First-principles data

Calculations on B2AsSb in #160 with DFT (PBE) yield a computed electronic band gap of 0.7 eV.
With PET-OMat-S (machine-learned potential), we obtain for Ti3NbN4 in P4/mmm an elastic tensor component C44 of 108.5 GPa, a Poisson's ratio from the Hill-averaged bulk and shear moduli of 0.281, a polycrystalline longitudinal elastic wave velocity vl of 8.730 km s⁻¹, a transverse wave speed cT in a polycrystalline solid of 4.815 km s⁻¹ and a θD from elastic constants of 740.9 K.
Calculations on ordered Ga0.5Al0.5N in #156 (-2.4% (0001) biaxial strain) with DFT (PBEsol) yield a hole effective mass mh* harmonically averaged over directions of 0.584 m0, a Hill-averaged shear modulus GH of 113.0 GPa, a modulus of elasticity (Hill average) of 290.6 GPa, an elastic tensor component C11 of 402.5 GPa and an elastic tensor component C12 of 169.4 GPa.
Calculations on In2GaN3 in I4/mmm with TPSS yield a computed electronic band gap of 0.0 eV.
Calculations on Al4As3P in P-43m with PBE0 (remark: doubtful: it includes the strain energy of another functional's geometry) yield an E_mix (ref. AlAs and AlP, both F-43m) of 6.222 meV/atom.
With LAK, we obtain for C15 lanthanum dialuminide an average volume per atom of 23 A^3/atom.
Calculations on sphalerite-type cadmium(II) telluride with DFT (PBE) yield an average volume per atom of 36 A^3/atom. Experimentally, it has a volume of 34.01 Å³/atom (diffraction).
Calculations on cubic BaF2 in Fm-3m (at 10 GPa) with DFT (PBE) yield an average volume per atom of 18 A^3/atom. In experiments on BaF2 (Fm-3m) at ambient pressure, the volume is 19.86 Å³/atom (diffraction).
With DFT (PBEsol), we obtain for TiRuAl2 in #216 an average volume per atom of 14 A^3/atom.
Calculations on GaAl2PSb2 in #8 with PET-OMAD-S (machine-learned potential) yield an average volume per atom of 26 A^3/atom.
With DFT (r2SCAN), we obtain for calcium dicarbide-I (pressure: 10 GPa) a dilatation ΔV/V of -12.13 %.
With DFT (PBEsol), we obtain for rock-salt LaTe in Fm-3m (-4.5% biaxial strain in the (111) plane, other dimensions held) (remark: without LO-TO splitting) a highest-frequency Γ mode without LO–TO splitting of 187 cm⁻¹.